First-principles data

compound; space group; case; measured; method; remark; atomic volume [A^3/atom]
Sb₂Ga₂PAs₃; Pmm2; -; -; PBEsol; -; 26.5
BaCaZn2Ge2; P-3m1; -; -; AM05; -; 23.7
Cs₄IF₃; Pm3̄m; -; -; LDA; -; 35.2
Sr₂LaAgF₈; I4/mmm; -; -; PET-MAD-S 1.6+D3(BJ) (machine-learned potential); -; 15.8
BaS₂O₆; R3; -; -; PBEsol+D3(BJ); -; 18.9
AuAg₃; I4/mmm; -; -; r²SCAN; -; 17.3
NaZnAs; P4/nmm; -; -; r²SCAN; -; 20.1
ordered Sc₀.₇₅Al₀.₂₅N; Pm3̄m; biaxial ε∥ = +1.5%, (001) plane; -; r²SCAN; -; 11.0
Ca₂SiGeO₆; Fm3̄m; -; -; r²SCAN; -; 9.7
SrCaB4C4; I422; -; -; r²SCAN; -; 11.3
Sn2Bi2TeS4; Cm; -; -; PBEsol; -; 27.9
SnGe₄C; I4̄m2; biaxial ε∥ = +1.5%, (001) plane; -; PBEsol; -; 20.7
MgIrZn; Imma; -; -; optB86b-vdW; -; 15.8
ordered Sn₃Te₀.₅Se₁.₅; Amm2; -; -; r²SCAN+rVV10; -; 28.5
Ca₂SeF₂; I4/mmm; -; -; r²SCAN+D3(BJ); -; 17.2
Sr₂HfS₄; I4/mmm; -; -; r²SCAN; -; 25.8
Rb₃CO₃F; P6₃/m; -; Rb3CO3F (R-3c): volume = 18.92 Å³/atom (diffraction); HSE06; -; 19.4
ZnO; P6₃/m; -; ZnO (P63mc): volume = 11.80 Å³/atom (diffraction); PET-OMAD-S (machine-learned potential); -; 14.2
LaYTl₂Te₄; P2/m; -; -; r²SCAN; -; 36.7
ScAlPAs; R3m; biaxial ε∥ = -0.5%, (112̄0) plane; -; LDA; -; 23.4
Mo₂Ag₂Cu; I4mm; P = 4 GPa; -; optB88-vdW; -; 15.2
YB; R3̄m; -; -; PBEsol; -; 16.6
Hf₃Al₂B₄; R32; uniaxial strain ε = +0.8% along [11̄00]; -; HSE06; -; 12.4
Pb₆HfO₈; Fm3̄m; -; -; SevenNet-0 (machine-learned potential); -; 18.6
WGeSi; C2/c; -; -; r²SCAN+SOC; -; 14.2
CrFeCoPb; F4̄3m; -; -; r²SCAN; doubtful: the cells may be in different spin or electronic states, so their differences needn't come from the stated change; 14.2
CoPdNi₂; R3m; biaxial ε∥ = +1.2%, (0001) plane; -; HSE06; -; 13.3
η-Ti₃N₂; -; -; -; PET-OMat-S (machine-learned potential); -; 11.3
LiCaCoH₆; F4̄3m; biaxial ε∥ = -2%, (110) plane; -; PBEsol; -; 8.1
Sc2SbP; P63/mmc; -; -; PBEsol; -; 21.1
LiNiTe2; R-3m; -; -; SevenNet-l3i5 (machine-learned potential); -; 22.0
TaPt₂S₂Se₄; P3m1; -; -; rVV10; -; 21.9